Mg2Hg2SSe3 (P3m1), -3% biaxial strain in the (10-10) plane, other dimensions held by HSE06 => mean NN distance 2.516 Å, shortest S nearest-neighbour distance 2.411 Å, largest S–ligand distance in the first coordination shell 2.537 Å
silver(I) carbonate (P21/m, no. 11), P = 5 GPa by MACE-MPA-0 (machine-learned potential) => volume 12.5 Å³ per atom; vs measured: Ag2CO3 (P21/m) at ambient pressure: volume 12.57 Å³/atom (diffraction)